First-principles data

When rhombohedral ordered GeS0.5Te0.5 [#160] (at 2 GPa) is calculated with r2SCAN+rVV10, the volume is 22.6 Å³ per atom.

We ran LDA (VWN) on orthorhombic B2NP [#31] (+3.6% shear strain between [100] and [010]) (remark: doubtful: the gap is so narrow that the bands may be crossed or inverted) and found that its theoretical smallest direct gap is 0.745 eV.

We ran TASK on Ba4SSe3 [R-3m] and found that its hole mass (harmonic mean over directions) is 0.677 m_e.

We ran MS2 on monoclinic Ba6Se3TeS2 [#12] (remark: doubtful) and found that its mean electron effective mass is 0.43 electron masses.

We ran TPSS on hexagonal Li5Pd [#189] and found that its theoretical band gap is 0.00 eV.

When tetragonal NaPtPS4 [#140] (at 1.5 GPa) is calculated with r2SCAN meta-GGA, the change in volume is -6.345 %.

We ran r2SCAN+D4 on rhombohedral In2Al5P7 [#160] and found that its volume is 21.7 Å³ per atom.

When tetragonal MgAlIn2 [#119] is calculated with r2SCAN meta-GGA, the lattice constant a is 4.368 Å, the lattice constant c is 9.225 Å, the density is 5.301 g/cm³, the mean distance to the nearest neighbour is 3.089 Å, the shortest distance from Mg to its first shell of neighbours is 3.089 Å and the longest distance from Mg to its first shell of neighbours is 3.176 Å.

We ran r2SCAN meta-GGA on rhombohedral CdGaAsO [#160] and found that its density is 5.811 g/cm³, its mean distance to the nearest neighbour is 2.125 Å, its lattice constant a is 3.857 Å, its lattice constant c is 18.17 Å and its mean distance from the O site to its 4 nearest neighbours is 2.221 Å.

When orthorhombic Ca2CoPtN2 [#47] is calculated with OFR2, the theoretical band gap is 0.00 eV.

When tetragonal Sr2Au [#140] is calculated with DFT (PBEsol), the resistivity at 300 K is 36.1 μΩ cm.

When hexagonal FeIn2Si [#194] is calculated with r2SCAN meta-GGA (remark: doubtful: it relaxed to a cell whose proportions differ from the given one's by over 8%), the elastic constant C44 is 6.00 GPa and the largest spin moment on one atom is 2.386 μB.

We ran DFT (PBEsol) on K2NiF4-type Ba2ZrO4 and found that its volume is 16.6 Å³ per atom. Experimentally, Ba2ZrO4 (I4/mmm) has a volume of 17.16 Å³/atom (diffraction).

We ran HSEsol on trigonal LiRhSe2 [#164] and found that its theoretical smallest direct gap is 1.513 eV.

We ran DFT (PBEsol) on cubic FeCoAl2 [#225] (at 10 GPa) and found that its elastic constant C44 is 174.8 GPa, its Poisson's ratio (Hill average) is 0.244, its longitudinal speed of sound in a polycrystal is 8.162 km/s, its transverse speed of sound in a polycrystal is 4.751 km/s and its elastic Debye temperature is 709.5 K.

We ran MACE-MPA-0 (machine-learned potential) on orthorhombic VRuPtAu [#47] (+1.5% biaxial strain in the (100) plane) (remark: without LO-TO splitting) and found that its highest zone-center phonon frequency is 199 cm⁻¹.